crystal, symmetry, case, experiment, theory, volume [Å^3/atom]
LiMgPdGa intermetallic, F-43m, -, -, r2SCAN+rVV10, 15.2
half-Heusler LiInSn, -, non-spin-polarized, LiInSn (F-43m): volume = 24.80 Å³/atom (diffraction), r2SCAN+rVV10, 25.0
Sr2CaPd3O6, Fmmm, -, -, r2SCAN, 14.7
BaSb₂O₆ (barium metaantimonate), P-31m, -, "volume = 15.59 Å³/atom (294 K, diffraction)", r2SCAN, 15.9
magnesium beryllium tin antimonide (MgBe₇Sn₈Sb₁₆), I-4, -, -, HSEsol, 27.9
Sr₈Y₃Cu₈GaNb₄O₃₂, Imm2, -, -, r2SCAN, 12.2
potassium niobium telluride (K₃NbTe₄), Pnma, -, -, r2SCAN+rVV10, 38.5
thorium osmium telluride (Th₃OsTe₂), C2/m, -, -, r2SCAN+rVV10, 30.8
CrB-type tungsten monoboride, -, -, WB (I41/amd): volume = 10.27 Å³/atom (diffraction), r2SCAN, 10.3
zirconium niobium telluride (ZrNbTe₄), C2/m, -, -, r2SCAN+rVV10, 28.8
zirconium gallium nitride (Zr₂GaN), P6₃/mmc, -, -, PBEsol, 15.8
Ba2SrMoO6, C2/m, -, -, r2SCAN, 15.8
2H-silver cobaltite, P6₃/mmc, -, -, r2SCAN+U+rVV10, 10.8
gold tin phosphide (AuSn₂P), R-3m, -, -, r2SCAN, 22.1
InSiTe₃, P6₃/mcm, -, -, r2SCAN+rVV10, 34.6
BaGe₇N₁₀, Pc, -, -, r2SCAN, 13.9